DFT results

compound & symmetry & case & theory & result & measured \\
\hline
CrTi2MoN4 & P3m1 & Co substituting for Cr, 1 in 4 & DFT (PBEsol) & lattice constant a 2.828 Å; lattice constant c 10.65 Å; mean distance from the doped site to its 6 nearest neighbours 2.115 Å; change in volume per atom 1.033 % & - \\
D022 NbPd3 & #139 & Ge atom occupying a Nb lattice site (Ge_Nb), substitution level 1/9 & r2SCAN meta-GGA & lattice constant a 3.907 Å; lattice constant c 7.976 Å; mean distance from the doped site to its 12 nearest neighbours 2.788 Å; change in volume per atom -0.290 % & - \\
Li2MgIn & Fm-3m & Na substituting for Li, 1 in 16 & r2SCAN meta-GGA & lattice constant a 6.733 Å; mean distance from the doped site to its 8 nearest neighbours 3.028 Å; change in volume per atom 2.683 % & - \\
Al5N4As & #8 & - & r2SCAN meta-GGA & lattice constant a 5.538 Å; lattice constant b 16.78 Å; lattice constant c 3.195 Å & - \\
δ-FeAl3Si2 & #60 & Zn atom occupying a Fe lattice site (Zn_Fe), Zn doping level: 25% & r2SCAN meta-GGA & lattice constant a 6.021 Å; lattice constant b 6.011 Å; lattice constant c 9.736 Å; mean distance from the doped site to its 10 nearest neighbours 2.624 Å; change in volume per atom 3.258 % & - \\
Cd4SeTe3 & Pc & S substituting for Te (site 2 of 3), 1 in 12 & r2SCAN meta-GGA & lattice constant a 7.817 Å; lattice constant b 9.104 Å; lattice constant c 7.818 Å; mean distance from the doped site to its 4 nearest neighbours 2.590 Å; change in volume per atom -1.997 % & - \\
Hg5SeTe4 & Cm & - & r2SCAN meta-GGA & lattice constant a 7.958 Å; lattice constant b 4.595 Å; lattice constant c 18.95 Å & - \\
CsLiTlBi & #160 & - & r2SCAN meta-GGA & lattice constant a 4.932 Å; lattice constant c 21.55 Å & - \\
CsCeCuS3 & Cmcm & Th substituting for Ce, 1 in 6 & DFT (PBEsol) & lattice constant a 4.009 Å; lattice constant b 15.08 Å; lattice constant c 10.35 Å; mean distance from the doped site to its 6 nearest neighbours 2.753 Å; change in volume per atom 0.668 % & - \\
Yb5Si3 & #193 & - & r2SCAN meta-GGA & lattice constant a 8.509 Å; lattice constant c 6.418 Å; density 7.835 g/cm³; mean distance to the nearest neighbour 2.941 Å; shortest distance between two atoms 2.885 Å & a = 8.23 Å, density 8.682 g/cm³ (X-ray) \\
In2Ga2As3Sb & #42 & Ge atom occupying a Sb lattice site (Ge_Sb), substitution level 1/4 & r2SCAN meta-GGA & lattice constant a 8.375 Å; lattice constant b 8.453 Å; lattice constant c 12.06 Å; mean distance from the doped site to its 4 nearest neighbours 2.528 Å; change in volume per atom -1.356 % & - \\
Li4Mn2Br7Cl & #44 & well-separated dopants & HSE06 hybrid DFT & lattice constant a 7.722 Å; lattice constant b 15.42 Å; lattice constant c 11.08 Å; shortest distance between the two Cl atoms 6.753 Å & - \\
In4Ga4P3As5 & #156 & - & r2SCAN meta-GGA & lattice constant a 4.093 Å; lattice constant c 27.13 Å & - \\
HfPtGa6 & #166 & Ta atom occupying a Hf lattice site (Ta_Hf), Ta doping level: 25% & r2SCAN meta-GGA & lattice constant a 8.534 Å; lattice constant c 7.005 Å; mean distance from the doped site to its 6 nearest neighbours 2.657 Å; change in volume per atom 0.574 % & - \\
GaGeSb & #166 & - & r2SCAN meta-GGA & lattice constant a 4.222 Å; lattice constant c 31.40 Å & - \\
ZrSnS2Te2 & #164 & - & r²SCAN+D3(BJ) & lattice constant a 3.864 Å; lattice constant c 12.82 Å & - \\
PbBrI & #62 & In atom occupying a Pb lattice site (In_Pb), substitution level 1/8 & r2SCAN meta-GGA & lattice constant a 8.958 Å; lattice constant b 4.450 Å; lattice constant c 10.90 Å; mean distance from the doped site to its 8 nearest neighbours 3.398 Å; change in volume per atom 0.686 % & - \\
In3Al3P2As4 & C222 & S substituting for As, 6.25% S & r2SCAN meta-GGA & lattice constant a 5.832 Å; lattice constant b 17.36 Å; lattice constant c 5.830 Å; mean distance from the doped site to its 4 nearest neighbours 2.558 Å; change in volume per atom 0.087 % & - \\
BaPt4Si4 & I4/m & Cs substituting for Ba, 1 in 4 & r2SCAN meta-GGA & lattice constant a 8.539 Å; lattice constant c 4.591 Å; mean distance from the doped site to its 24 nearest neighbours 3.766 Å; change in volume per atom 0.509 % & - \\
perovskite YGaO3 & #62 & C atom occupying an O lattice site (C_O) (4-fold site), substitution level 1/24 & HSE06 hybrid DFT & lattice constant a 5.550 Å; lattice constant b 7.586 Å; lattice constant c 5.269 Å; mean distance from the doped site to its 4 nearest neighbours 2.229 Å; change in volume per atom 1.378 % & - \\
SrAl12 & C2/m & Ga substituting for Al (site 3 of 3), 1 in 24 & r2SCAN meta-GGA & lattice constant a 10.77 Å; lattice constant b 9.362 Å; lattice constant c 5.372 Å; mean distance from the doped site to its 10 nearest neighbours 2.876 Å; change in volume per atom 0.029 % & - \\
monoclinic YNbO4 & - & Cu atom occupying a Nb lattice site (Cu_Nb), substitution level 1/4 & HSE06 hybrid DFT & lattice constant a 6.841 Å; lattice constant b 10.87 Å; lattice constant c 4.983 Å; mean distance from the doped site to its 4 nearest neighbours 1.860 Å; change in volume per atom -2.248 % & - \\
D019 WCo3 & #194 & Re atom occupying a W lattice site (Re_W), substitution level 1/6 & DFT (PBEsol) & lattice constant a 5.042 Å; lattice constant c 4.037 Å; mean distance from the doped site to its 12 nearest neighbours 2.504 Å; change in volume per atom -0.334 % & - \\
Ag2AlBS4 & #82 & In atom occupying a B lattice site (In_B), substitution level 1/5 & r2SCAN meta-GGA & lattice constant a 5.623 Å; lattice constant c 9.816 Å; mean distance from the doped site to its 4 nearest neighbours 2.437 Å; change in volume per atom 4.057 % & - \\
WV2O6 & #136 & - & r2SCAN meta-GGA & lattice constant a 4.624 Å; lattice constant c 8.850 Å & a = 4.621, c = 8.886 Å (diffraction) \\
Cs2TlSb & #44 & Si atom occupying a Sb lattice site (Si_Sb), substitution level 1/9 & r2SCAN meta-GGA & lattice constant a 4.658 Å; lattice constant b 6.379 Å; lattice constant c 12.25 Å; mean distance from the doped site to its 2 nearest neighbours 2.670 Å; change in volume per atom -0.862 % & - \\
tetragonal zircon BiVO4 & - & Cd atom occupying a Bi lattice site (Cd_Bi), substitution level 1/6 & r2SCAN meta-GGA & lattice constant a 7.239 Å; lattice constant c 6.430 Å; mean distance from the doped site to its 8 nearest neighbours 2.448 Å; change in volume per atom -2.274 % & - \\
Mg3YNi8 & #160 & - & r2SCAN meta-GGA & lattice constant a 4.830 Å; lattice constant c 23.83 Å & - \\
Ti6GeSi2 & #157 & Hf atom occupying a Ti lattice site (Hf_Ti) (11-fold site), substitution level 1/18 & r2SCAN meta-GGA & lattice constant a 6.912 Å; lattice constant c 3.483 Å; mean distance from the doped site to its 11 nearest neighbours 2.894 Å; change in volume per atom 1.078 % & - \\
TaCu2 & P6/mmm & Zr substituting for Ta, 1 in 12 & r2SCAN meta-GGA & lattice constant a 4.249 Å; lattice constant c 2.605 Å; mean distance from the doped site to its 14 nearest neighbours 2.782 Å; change in volume per atom 0.839 % & - \\
Cr3Si-type Nb3Al & - & Zn atom occupying a Nb lattice site (Zn_Nb), substitution level 1/24 & r2SCAN meta-GGA & lattice constant a 5.176 Å; mean distance from the doped site to its 14 nearest neighbours 3.029 Å; change in volume per atom -0.425 % & - \\
Ta3NbMn2 & #123 & - & r2SCAN meta-GGA & lattice constant a 3.097 Å; lattice constant c 9.678 Å; density 13.34 g/cm³; mean distance to the nearest neighbour 2.690 Å; shortest distance between two atoms 2.657 Å & - \\